formula & space group & case & theory & remark & result & experiment \\
\hline
Pd2Cu3 & I4/mmm & - & EAM (force field) & doubtful: it relaxed to a cell whose proportions differ from the given one's by over 8%; without LO-TO splitting & highest Γ-point phonon frequency 214 1/cm & - \\
Al4SiO8 & C2/m & - & PBEsol & - & m$_{e}$* 0.40 mₑ & - \\
Nb$_{3}$TiO$_{8}$ & Pmmm & - & PBEsol & - & volume per atom 11.4 A^3/atom & - \\
Ca$_{5}$Bi$_{2}$O$_{2}$ & P4/mmm & +3.6% (001) biaxial strain & r2SCAN & - & strong-absorption edge at α = 10 × 10⁴ cm⁻¹ 1.909 eV; reflectance at 589 nm 30.96 %; refractive index n (λ = 589 nm) 3.341; optical extinction coefficient at a wavelength of 589 nm 0.717; refractive index n (λ = 193 nm) 1.089; optical extinction coefficient at a wavelength of 193 nm 1.735 & - \\
TlC$_{4}$O$_{2}$F$_{2}$ & P$\bar{1}$ & +0.75% [010] uniaxial strain & PBEsol & - & volume per atom 13.8 A^3/atom & unstrained TlC4O2F2 (P-1): volume = 13.59 Å³/atom (293 K, diffraction) \\
CsReCl$_{6}$ & R$\bar{3}$m & at a pressure of 3 GPa & PBEsol & - & electronic density of states near the Fermi level (within about 0.2 eV) 0.504 states/eV per atom; spin polarisation of the electronic states near the Fermi level 93.72 %; largest local spin magnetic moment μ$_{spin}$ 1.073 μ_B & - \\
C9H5N & P-1 & - & rVV10 & without LO-TO splitting & highest Γ-point phonon frequency 3129 1/cm & - \\
SrGeF & R$\bar{3}$m & - & MS2 & doubtful: it includes the strain energy of another functional's geometry & formation enthalpy -2.17 eV atom⁻¹ & - \\
ZnV$_{2}$O$_{6}$ (zinc metavanadate) & C2 & - & HSE06 & doubtful: the cell's symmetry or starting geometry may have kept it from a lower structure & computed band gap 4.09 eV & optical gap = 2.09 eV (from a Tauc plot for an indirect gap, at an unstated temperature, by diffuse reflectance, on a powder) \\
PtTeO & P4/mmm & - & LDA+SOC & - & electronic density of states near the Fermi level (within about 0.4 eV) 0.581 states/eV per atom & - \\
NbIrCo$_{2}$ & Amm2 & - & PBEsol & - & computed band gap 0.00 eV & - \\
L12 Pd$_{3}$Sn & Pm$\bar{3}$m & +3% (111) biaxial strain & rSCAN & - & volume per atom 16.6 A^3/atom & unstrained Pd3Sn (Pm-3m): volume = 15.71 Å³/atom (diffraction) \\
CsNaZn3O4 & Cm & - & LDA & doubtful: it includes the strain energy of another functional's geometry & formation enthalpy -1.80 eV atom⁻¹ & - \\
La2Rh4FeBi3 & P-4m2 & - & r2SCAN & not the ground state & elastic stiffness coefficient c$_{13}$ 110.6 GPa; elastic stiffness coefficient c$_{33}$ 153.5 GPa; elastic stiffness coefficient c$_{44}$ 32.84 GPa; largest local spin magnetic moment μ$_{spin}$ 3.249 μ_B; Voigt-Reuss-Hill Poisson ratio ν$_{VRH}$ 0.398; polycrystalline longitudinal sound velocity 3.677 km s⁻¹ & - \\
Ag$_{2}$S (silver sulfide) & Cmcm & - & HSE06 & doubtful: it relaxed to a cell whose proportions differ from the given one's by over 8% & volume per atom 22.4 A^3/atom & Ag2S (P21/c): volume = 17.97 Å³/atom (diffraction) \\
kesterite CZTSe & - & - & r2SCAN & - & unit-cell parameter a 5.700 Å; c lattice constant 11.39 Å; volumetric mass density 5.630 g/cm³; mean nearest-neighbor separation 2.441 Å & a = 5.694 Å (tetragonal), density = 5.68 g/cm³ (tetragonal) \\